Computed values

Within DD-r2SCANH with spin-orbit coupling, monoclinic Ca2 Nb2 O7 (Cc) is found to have a difference between the lowest direct and fundamental band gaps (E_dir − Eg) in DD-r2SCANH of 0.01 eV. Within DFT-r2SCAN, rhombohedral Co1 Ni1 Sb2 Y1 Zr1 (R3m) (temperature: 300) is found to have a phonon thermal conductivity κph in the direction where it is highest, from the Boltzmann equation with r2SCAN at 300 K of 11.33 W/m·K, a κL (avg., isotopically pure, 300 K, r2SCAN-BTE) of 10.95 W/m·K, a four-phonon scattering rate of heat-carrying phonons normalized to their total rate at 300 K (Boltzmann equation, r2SCAN functional) of 6.0 %, a phonon mean free path at 50% cumulative lattice thermal conductivity at 300 K (BTE, r2SCAN) of 28.8 nm, a lattice thermal conductivity along the a axis at 300 K from the Boltzmann transport equation with r2SCAN of 11.33 W/m·K and a b-axis κl at T = 300 K obtained by solving the BTE with the r²SCAN functional of 11.33 W/m·K. PbThMo10Re2Se4S12 (P-1) (temperature: 300, mass of: Pb, mass: 52.0) was studied in Boltzmann equation in r2SCAN, with Pb's mass set to 52, where its off-diagonal share of the phonon thermal conductivity at 300 K from r2SCAN Boltzmann transport with one atomic species assigned a different mass equals 11.88 %, its four-phonon scattering fraction for heat-carrying modes at 300 K from the Boltzmann transport equation with r2SCAN and an altered atomic mass for one element equals 13.2 %, its κ-weighted median phonon MFP at 300 K with mass substitution on one element (Boltzmann transport, r2SCAN meta-GGA) equals 20.4 nm, its a-axis lattice thermal conductivity κ_lat at 300 K with mass substitution on one element (r2SCAN, phonon BTE) equals 1.41 W/m·K, its κL along b at 300 K (r2SCAN, phonon BTE, modified mass for one element) equals 1.48 W/m·K and its κL along c at 300 K (r2SCAN BTE, mass of one atomic species changed) equals 0.93 W/m·K. Within r2SCAN+rVV10, rhombohedral Bi1 O6 Pb1 Y1 Zr1 (R3) is found to have a volume per atom of 15.0 Å3/atom. K3Na2AlGe2S8 (P-1) was studied in DFT-r2SCAN, where its bulk elastic modulus equals 15 GPa. Within DFT-r2SCAN, a (001)-oriented surface of tetragonal Au2 Cs1 Zn2 (I4/mmm) is found to have an E_surf of 0.23 J/m2. CdO2 (Cmce) was studied in DFT-r2SCAN, where its formation energy per atom equals -0.55 eV atom⁻¹. Within DFT-r2SCAN, rhombohedral F3 Ge1 Rb1 (R3m) is found to have a formation energy per atom of -2.57 eV atom⁻¹. Within DFT-r2SCAN, cubic Se1 Sn1 (P-43m) (without spin polarization) is found to have a crystallographic density Dx of 5.89 g/cc and an energy of cohesion of 3.30 eV atom⁻¹. As measured, Se1 Sn1 (Pnma) has a cohesive energy of 619 kJ/mol, or 3.21 eV per atom (heats of formation). As measured, Se1 Sn1 (orthorhombic, Pnma) has a density of 6.18 g/cm³. Within DFT-r2SCAN, orthorhombic In6 S7 (Pmmn) is found to have a volume per atom of 32.3 Å3/atom. In the lab, In6 S7 (P21/m) shows a volume of 22.86 Å³/atom (diffraction). Within DFT-r2SCAN, a (120)-oriented surface of orthorhombic K1 Na5 O6 (Amm2) (terminated at a different atomic plane) (remark: may be polar) is found to have an E_surf of 0.65 J/m2. Within r2SCAN+U, trigonal As1 Mn1 O6 Sc1 (P312) is found to have a crystallographic density Dx of 4.88 g/cc and an E_hull (compound itself excluded from the hull) of 2 meV atom⁻¹. Within DFT-r2SCAN, rhombohedral Os5 Sc1 Zr4 (R-3m) is found to have a formation energy per atom of -0.62 eV atom⁻¹. Within DFT-r2SCAN, KPrCdZnS4 (P3m1) is found to have a formation energy per atom of -1.46 eV atom⁻¹. Sc4SbI5 (C2/m) was studied in DFT-PBEsol, where its bulk elastic modulus equals 28 GPa. tetragonal Ag1 Bi4 Cu3 O4 Se4 (P-42m) was studied in r2SCAN+rVV10, where its shear modulus μ equals 34 GPa and its Young's modulus equals 90 GPa. Within DFT-r2SCAN, monoclinic Mg2 O8 W3 (Cm) is found to have a volume per atom of 11.2 Å3/atom. tetragonal As1 Ge1 Nb1 (P4/nmm) was studied in r2SCAN, with independent particles, where its film k at 365 nm equals 2.86 and its index of refraction of the film at 365 nm equals 4.23. Within DFT-r2SCAN, monoclinic Nd3 O12 Sr1 Ti4 (Pm) (remark: 4f moments left out; the magnetic order is undecided) is found to have a highest magnetic moment on any atom of 0.52 μB, a μ_0M_s of 0.14 T, an unsigned degree of spin polarisation at EF of 97 % and an E(lowest non-FM order) − E(FM) of 1 meV per magnetic atom. A (101)-oriented surface of monoclinic Ba3 O2 Rb1 (P21/m) was studied in DFT-r2SCAN, where its work function Φ equals 2.29 eV. Within a learned potential, in random cells that it relaxed and DFT didn't, orthorhombic Ca1 Cu1 O6 Pt2 (Cmmm) (pair: Ca Cu) is found to have an ordering energy from a machine-learning potential, with cells relaxed by the potential rather than by DFT of 114 meV atom⁻¹. Within r2SCAN+rVV10, a (111)-oriented surface of monoclinic Li2 S3 Sn1 (C2/m) is found to have an E_surf of 0.61 J/m2. triclinic Ga1 Ni3 O7 (P-1) was studied in DFT-r2SCAN, where its formation energy per atom equals -1.16 eV atom⁻¹. Within DFT-r2SCAN, Gd2YH3O3 (Imm2) is found to have a formation energy per atom of -2.44 eV atom⁻¹. orthorhombic As2 Cs1 In1 Sb2 (C2221) (temperature: 300) was studied in r2SCAN+rVV10, where its lattice thermal conductivity along the c axis at 300 K (BTE, r2SCAN) equals 0.50 W/m·K. Pt3TeSe3 (R3m) was studied in vdW-DF3-opt2, where its volume per atom equals 20.9 Å3/atom. Within DFT-r2SCAN, hexagonal Gd1 O6 Ta3 (P6322) is found to have a shear modulus μ of 111 GPa and a Young's modulus of 275 GPa. Within r2SCAN+rVV10, tetragonal Hg8 Te1 (P4/m) is found to have a median-to-maximum ratio of the plasma frequencies along the three principal axes of 0.59, a flat-surface absorptance averaged over the solar spectrum of 31 %, a light transmittance τv of a layer of thickness 10 nm under daylight illumination of 23 %, a plasmonic quality factor −ε1/ε2 at 633 nm of 0.55, a reflectivity R(λ = 633 nm) of 65 % and a reflectance contrast between polarisations at 633 nm of 10 points. tetragonal B2 F8 Sn1 (I4/m) was studied in DFT-r2SCAN, where its quadrupolar splitting (QS) of tin-119 equals 0.03 mm/s. YbMg8V3O12 (P-3m1) was studied in r2SCAN+U, where its crystallographic density Dx equals 5.01 g/cc and its E_hull (compound itself excluded from the hull) equals 55 meV atom⁻¹. Within DFT-r2SCAN, triclinic GaAl(H2S)BrCl5·H2O (P1) is found to have a crystallographic density Dx of 2.08 g/cc, an E_hull (compound itself excluded from the hull) of -26 meV atom⁻¹ and an energy of cohesion of 3.26 eV atom⁻¹. cubic Au4 Be3 (Im-3m) was studied in DFT-PBEsol, where its shear modulus μ equals 41 GPa and its Young's modulus equals 113 GPa.